Compound, Symmetry, Theory, Remark, Bulk modulus K [GPa], experimental value
WHfN2, "P-6m2, no. 187", SevenNet-0 (machine-learned potential), -, 286, -
AgIrW2, "Pmm2, no. 25", PET-OMat-S (machine-learned potential), -, 258, -
Pt6CoMn, "P4mm, no. 99", PET-OMat-S (machine-learned potential), -, 202, -
ZrPtGe, F-43m, PW91, -, 144, -
Mg2HgTe3, "P3m1, no. 156", PET-OMat-S (machine-learned potential), -, 34, -
Li2NiO2, Immm, MACE-MPA-0 (machine-learned potential), doubtful: it relaxed to a cell whose proportions differ from the given one's by over 8%, 66, -
Al3Ga2ScN6, "Cm, no. 8", PET-OMat-S (machine-learned potential), -, 170, -
GaY2N3, "P3m1, no. 156", SevenNet-l3i5 (machine-learned potential), -, 113, -
MgAu2P, Cmcm, MACE-MPA-0 (machine-learned potential), doubtful: it relaxed to a cell whose proportions differ from the given one's by over 8%, 55, -
TiZrPb2O6, "P4mm, no. 99", r²SCAN+rVV10, -, 123, "PbZr0.5Ti0.5O3 (alloy): bulk modulus = 76 GPa (ceramic, sample possibly porous)"
ordered Hf0.5Zr0.5N, "P-6m2, no. 187", PET-OMAD-S (machine-learned potential), -, 236, -
Al3Sc4N7, "R3m, no. 160", MACE-MPA-0 (machine-learned potential), -, 220, -
Mg2Zn3SeTe4, R3m, PET-OMAD-S+D3(BJ) (machine-learned potential), -, 48, -
PVO4, "I41/a, no. 88", PET-OMAD-S (machine-learned potential), -, 201, -
ordered HgSe0.25Te0.75, "P-43m, no. 215", GGA-PBE, -, 36, -
rock-salt LaN, Fm-3m, AM05, -, 128, "bulk modulus = 135.5 GPa (powder, high-pressure XRD)"
Al2ScGaO6, "Imm2, no. 44", SevenNet-l3i5 (machine-learned potential), doubtful: the cell is unstable against strain in DFT, 192, -
MnMgF4, "Cmmm, no. 65", GGA-PBE, -, 90, -
CdI2-type MgI2, "P-3m1, no. 164", PBE+D4, -, 18, -
L12 Ni3Si, -, DFT-LDA, -, 265, -
cubic TiO2, "Fm-3m, no. 225", SevenNet-0 (machine-learned potential), -, 264, "TiO2 (rutile, P42/mnm): bulk modulus = 215.5 GPa (adiabatic, ultrasonic)"
PdNa2C2, "P-3m1, no. 164", PET-OMAD-S (machine-learned potential), -, 49, -
AlGa3N2P2, "P3m1, no. 156", PET-MAD-S 1.6 (machine-learned potential), -, 118, -
TiFe3Co2, Cmmm, EAM (force field), -, 169, -